Simulation summary

[MACE-MPA-0 (machine-learned potential)] Ba2MnZnO2SeS (P3m1): volume = 23.7 Å³ per atom
[SG4] Ta2Mo2AgCu3 (P4mm): volume = 14.9 Å³ per atom
[r2SCAN+rVV10] TiW2O8 (P-3m1): theoretical smallest direct gap = 3.028 eV
[GFN1-xTB (tight binding)] B5PAs3Sb (R3m), +2% biaxial strain in the (10-10) plane: volume = 13.9 Å³ per atom
[DFT (PBEsol)] BAlN2 (Pca2_1), +1.5% biaxial strain in the (001) plane: volume = 8.0 Å³ per atom
[HSE06 hybrid DFT] Ni6CoSi7 (P4/mmm), -1.5% biaxial strain in the (100) plane: volume = 10.8 Å³ per atom
[AM05] ZrCr2AlC2 (P6_3/mmc), on the lattice of TiCr2AlC2: density of states within about 0.4 eV of the Fermi level = 0.800 states/eV per atom
[PET-OMat-S (machine-learned potential)] BaYCu2Ga2 (P-3m1): volume = 23.1 Å³ per atom
[r2SCAN+rVV10] VHfPtSe6 (P3m1): density of states within about 0.2 eV of the Fermi level = 0.306 states/eV per atom, spin polarisation near the Fermi level = 70.64 %, largest spin moment on one atom = 1.605 μB
[HISS] gamma-MoC (P-6m2), +5.4% shear strain between [0001] and [11-20]: density of states within about 0.2 eV of the Fermi level = 0.144 states/eV per atom, energy relative to the unstrained cell = 28.99 meV/atom, shear stress = 17.00 GPa
[DFT (PBEsol)] MnRhCoSi (F-43m), -3% biaxial strain in the (001) plane, other dimensions held: magnetic moment = 1.24 μB per atom
[r2SCAN+D3(BJ)] CCl3F3Si (C2/m), at 3 GPa: volume = 17.3 Å³ per atom; vs measured: CCl3F3Si (C2/m) at ambient pressure: volume = 21.24 Å³/atom (diffraction)
[r2SCAN meta-GGA] Sc2Hf2Pd9Pt3 (I4/mmm): lattice constant a = 5.620 Å, lattice constant c = 15.99 Å, density = 13.08 g/cm³, mean distance to the nearest neighbour = 2.804 Å
[PET-MAD-S 1.6 (machine-learned potential)] In3GaAsSb3 (Pm) (remark: without LO-TO splitting): highest zone-center phonon = 227 cm⁻¹
[DFT (PBEsol)] La2YLuO6 (Pm): formation energy = -3.55 eV per atom
[AK13] SrPbW2Se8 (I-4) (remark: doubtful): electron effective mass = 1.43 electron masses
[DFT (PBEsol)] CoB2SnO6 (R-3): formation energy = -1.90 eV per atom
[DD-RSH-CAM] C2H6N4Se2 (P2_1/c): theoretical smallest direct gap = 3.176 eV
[HSE06+D3] C20H24N4O10 (P-1), at 1.5 GPa: theoretical smallest direct gap = 3.116 eV
[r2SCAN meta-GGA] CaLa2CoBi (Imma), -0.5% biaxial strain in the (001) plane: longest distance from Bi to its first shell of neighbours = 3.818 Å, strain normal to the (001) plane = 0.326 %
[DFT (PBEsol)] Pb2CGe (R3m), -1.5% uniaxial strain along [0001]: density of states within about 0.2 eV of the Fermi level = 0.247 states/eV per atom, mean Fermi velocity = 5.537 10⁵ m/s, energy relative to the unstrained cell = 1.235 meV/atom, uniaxial stress, positive in tension = -1.199 GPa
[MS1] Al2GeSe (I-42d): hole mass (harmonic mean over directions) = 0.570 m_e
[MS1] In2Al3N4Sb (Imm2): density of states within about 0.2 eV of the Fermi level = 0.135 states/eV per atom
[vdW-DF-cx] Ba2YFe3O8 (P4/mmm): magnetic moment = 0.89 μB per atom